Simulation summary

FeMoSn in P63/mmc, -1% biaxial strain in the (0001) plane; SCAN; density of states within about 0.2 eV of the Fermi energy 0.490 states/eV per atom; largest local spin magnetic moment μ_spin 2.618 μ_B
BiCuInZr in P4/nmm, +2% biaxial strain in the (001) plane, other dimensions held; DFT (PBE); density of states within about 0.2 eV of the Fermi energy 0.480 states/eV per atom; strain-induced change in total energy 8.681 meV atom⁻¹
MoReS3Te in P3m1; DFT-LDA; density of states within about 0.2 eV of the Fermi energy 0.510 states/eV per atom; largest local spin magnetic moment μ_spin 0.000 μ_B
IrMo in R-3m; WC; density of states within about 0.2 eV of the Fermi energy 0.815 states/eV per atom; average vF 6.286 10⁵ m/s
NiPt in R-3m; r2SCAN meta-GGA; density of states within about 0.2 eV of the Fermi energy 0.643 states/eV per atom; average vF 5.486 10⁵ m/s; spin polarization around the Fermi energy -46.35 %; largest local spin magnetic moment μ_spin 0.933 μ_B; vs measured: Ni0.5Pt0.5 (alloy, Fm-3m): ordered moment = 0.28 μB (for Ni, magnetic diffuse neutron scattering)
delta′-NNb, +3% biaxial strain in the (0001) plane, other dimensions held; r2SCAN meta-GGA; density of states within about 0.2 eV of the Fermi energy 0.208 states/eV per atom; average vF 4.477 10⁵ m/s; strain-induced change in total energy 45.78 meV atom⁻¹; ⟨σ∥⟩ (tension positive) 21.76 GPa
CoNiO3 in R-3; DFT (PBE); density of states within about 0.2 eV of the Fermi energy 0.401 states/eV per atom; spin polarization around the Fermi energy 95.83 %; largest local spin magnetic moment μ_spin 0.841 μ_B
antiperovskite CdNNi3; r2SCAN meta-GGA; density of states within about 0.2 eV of the Fermi energy 0.589 states/eV per atom
NbS2Se2W, two-dimensional crystal, -0.8% biaxial strain in its plane; DFT (PBE); density of states within about 0.2 eV of the Fermi energy 0.540 states/eV per atom; strain-induced change in total energy 2.160 meV atom⁻¹; average in-plane stress (tensile positive) -1.156 N/m
Fe2LaP2 in I4/mmm; RPBE; density of states within about 0.2 eV of the Fermi energy 0.699 states/eV per atom
NbSe2Te2W in P3m1; r2SCAN meta-GGA; density of states within about 0.2 eV of the Fermi energy 0.515 states/eV per atom
Cr3Si in Fm-3m; vdW-DF2 (remark: doubtful); density of states within about 0.2 eV of the Fermi energy 0.685 states/eV per atom; average vF 2.685 10⁵ m/s; spin polarization around the Fermi energy -24.37 %; largest local spin magnetic moment μ_spin 1.298 μ_B
rutile O2V in P42/mnm, -2% uniaxial strain along [001]; r²SCAN+rVV10; density of states within about 0.2 eV of the Fermi energy 0.425 states/eV per atom; spin polarization around the Fermi energy 99.98 %; largest local spin magnetic moment μ_spin 1.103 μ_B
C5NbSi4 in Imm2; DFT (PBE); density of states within about 0.2 eV of the Fermi energy 0.214 states/eV per atom
CGe3 in P3m1; DFT (PBEsol); density of states within about 0.2 eV of the Fermi energy 0.167 states/eV per atom
GaPt3 in Pm-3m, on the lattice of Fe3Ga; DFT (PBEsol); density of states within about 0.2 eV of the Fermi energy 0.412 states/eV per atom; average vF 4.851 10⁵ m/s
Cs3Sr in Pm-3m; SCAN; density of states within about 0.2 eV of the Fermi energy 1.244 states/eV per atom; average vF 3.353 10⁵ m/s
CoPt in Imm2; DFT (PBE); density of states within about 0.2 eV of the Fermi energy 1.039 states/eV per atom; spin polarization around the Fermi energy -57.81 %; largest local spin magnetic moment μ_spin 1.937 μ_B; vs measured: CoPt (CuAuI type, P4/mmm): ordered moment = 1.6 μB (for Co, ordered)
ordered Pd2Ge0.5Sn0.5 in P-6m2; r2SCAN meta-GGA; density of states within about 0.2 eV of the Fermi energy 0.443 states/eV per atom
As2Cr2Sr in I4/mmm; BLYP; density of states within about 0.2 eV of the Fermi energy 0.703 states/eV per atom; largest local spin magnetic moment μ_spin 2.462 μ_B; vs measured: ordered moment = 1.9 μB (for Cr, give or take 0.1, at 12 K, by neutron diffraction, on a polycrystal)
Ag3Sb in Pmm2, +2% biaxial strain in the (100) plane; DFT (PBE); density of states within about 0.2 eV of the Fermi energy 0.321 states/eV per atom; ⟨σ∥⟩ (tension positive) 1.878 GPa
MoN2Zr in P-3m1; revTPSS; density of states within about 0.2 eV of the Fermi energy 0.297 states/eV per atom; average vF 3.678 10⁵ m/s
ReS2Se2Ta in P3m1; PBE+D3(BJ); density of states within about 0.2 eV of the Fermi energy 0.762 states/eV per atom
Se2SnTe2Zr in P2/m, on the lattice of ZrPtSe2Te2; PBE+D3(BJ); density of states within about 0.2 eV of the Fermi energy 0.410 states/eV per atom